Simulation summary

[mBEEF] AlB2-type VB2 [P6/mmm]: DOS near EF (about ±0.4 eV) = 0.368 states/eV per atom
[HSE03] MoPt4 [I4/m]: DOS near EF (about ±0.4 eV) = 0.720 states/eV per atom
[DFT-LDA] In2Ga2N3As [Pm]: DOS near EF (about ±0.4 eV) = 0.123 states/eV per atom
[r²SCAN+SOC] Ni3AgAu2In6 [R-3], under biaxial strain of +1.5% in the (0001) plane: DOS near EF (about ±0.4 eV) = 0.447 states/eV per atom, strain energy = 4.183 meV per atom, average in-plane stress (tensile positive) = 2.220 GPa
[HSE06 hybrid DFT] SmNi2P2 [Fmmm]: DOS near EF (about ±0.4 eV) = 0.313 states/eV per atom, maximum local spin moment = 5.145 μ_B
[AM05] Ca3Cu2O5 [Immm]: DOS near EF (about ±0.4 eV) = 0.192 states/eV per atom
[vdW-DF-C09] La6P2Se3S [C2]: DOS near EF (about ±0.4 eV) = 0.471 states/eV per atom
[HSE06 hybrid DFT] Co2B [I4/mcm]: DOS near EF (about ±0.4 eV) = 0.231 states/eV per atom, spin polarization near the Fermi level = -27.10 %, highest zone-center phonon frequency of the computed cell = 684.5 cm^-1, maximum local spin moment = 1.659 μ_B [experimental value: ordered moment 0.81 μB (single crystal, for Co, magnetometry)]
[HSE06 hybrid DFT] Ta2Nb2S7Se [P3m1]: DOS near EF (about ±0.4 eV) = 0.431 states/eV per atom
[N12-SX] Zr4Ti4SiGe3 [I4mm]: DOS near EF (about ±0.4 eV) = 0.536 states/eV per atom
[TM] CrFe2ScN [P4/mmm], using the MoFe2ScN cell parameters: DOS near EF (about ±0.4 eV) = 0.733 states/eV per atom, spin polarization near the Fermi level = -10.24 %, maximum local spin moment = 1.878 μ_B
[HSE06 hybrid DFT] HfNb3Ti2N6 [P3m1], using the HfNb3V2N6 cell parameters: DOS near EF (about ±0.4 eV) = 0.242 states/eV per atom
[DFT (PBEsol)] FeIr3 [P4/mmm], +1.2% biaxial strain in the (110) plane: DOS near EF (about ±0.4 eV) = 1.100 states/eV per atom, highest zone-center phonon frequency of the computed cell = 229.2 cm^-1, maximum local spin moment = 2.414 μ_B, strain energy = 8.098 meV per atom, average in-plane stress (tensile positive) = 7.798 GPa
[rVV10] Ti2MoTe6 [C2/m]: DOS near EF (about ±0.4 eV) = 0.686 states/eV per atom, Hill-averaged shear modulus GH = 15.30 GPa, E_VRH = 39.67 GPa, highest zone-center phonon frequency of the computed cell = 254.1 cm^-1, ν (Hill average) = 0.297
[WC] Ta2WZn [P4/mmm]: DOS near EF (about ±0.4 eV) = 0.496 states/eV per atom
[rSCAN] SnGe2C [Pmm2]: DOS near EF (about ±0.4 eV) = 0.276 states/eV per atom
[AM05] Ta4Mn [P-1]: DOS near EF (about ±0.4 eV) = 0.840 states/eV per atom
[SOGGA] SrP [C2/m]: DOS near EF (about ±0.4 eV) = 0.644 states/eV per atom
[DFT (PBEsol)] Ti3Au2Pb [P4/mmm]: DOS near EF (about ±0.4 eV) = 1.140 states/eV per atom, spin polarization near the Fermi level = 3.02 %, highest zone-center phonon frequency of the computed cell = 243.5 cm^-1, maximum local spin moment = 0.641 μ_B
[r2SCAN meta-GGA] TiTaNbAl9 [Fmm2]: DOS near EF (about ±0.4 eV) = 0.258 states/eV per atom
[r2SCAN meta-GGA] Pd3Al [Immm]: DOS near EF (about ±0.4 eV) = 0.509 states/eV per atom, highest zone-center phonon frequency of the computed cell = 233.3 cm^-1
[HISS] Zr6ScGa2N3 [C2/m]: DOS near EF (about ±0.4 eV) = 0.504 states/eV per atom
[HSEsol+SOC] CsRbO2Cl [Cm] (remark: doubtful: the average over energy may be far from the value at the Fermi level itself, and can even change the other way): DOS near EF (about ±0.4 eV) = 0.518 states/eV per atom
[DFT (PBEsol)] RbAgMg2Sb2 [P4mm]: DOS near EF (about ±0.4 eV) = 0.201 states/eV per atom
[DFT (PBEsol)] Zr8Sn3Ge [P422]: DOS near EF (about ±0.4 eV) = 0.602 states/eV per atom, Hill-averaged shear modulus GH = 72.46 GPa, E_VRH = 179.5 GPa, C11 = 186.2 GPa, C12 = 72.83 GPa, C13 = 74.61 GPa
[r2SCAN meta-GGA] Cd3HgSb4As4 [R3m], under biaxial strain of +3% in the (0001) plane: DOS near EF (about ±0.4 eV) = 0.373 states/eV per atom, average in-plane stress (tensile positive) = 2.170 GPa
[r²SCAN+SOC] NiPtPd8Bi2 [C2/m], at a pressure of 4.5 GPa: DOS near EF (about ±0.4 eV) = 0.798 states/eV per atom
[optB88-vdW] Hf6Al3CN2 [C2/m]: DOS near EF (about ±0.4 eV) = 0.320 states/eV per atom
[DFT (PBEsol)] In4As3P [Pm-3m]: DOS near EF (about ±0.4 eV) = 0.498 states/eV per atom, highest zone-center phonon frequency of the computed cell = 194.5 cm^-1, ΔE_mix vs. Fm-3m InP and Fm-3m InAs = 9.209 meV per atom
[r2SCAN meta-GGA] W2TiCuAl8 [P312]: DOS near EF (about ±0.4 eV) = 0.509 states/eV per atom
[DFT (PBEsol)] Sc3MnPb2 [P-3m1]: DOS near EF (about ±0.4 eV) = 0.984 states/eV per atom, spin polarization near the Fermi level = -41.75 %, Hill-averaged shear modulus GH = 15.18 GPa, E_VRH = 42.55 GPa, highest zone-center phonon frequency of the computed cell = 219.7 cm^-1, maximum local spin moment = 3.413 μ_B
[HSE06 hybrid DFT] L12 TiPt3: DOS near EF (about ±0.4 eV) = 0.333 states/eV per atom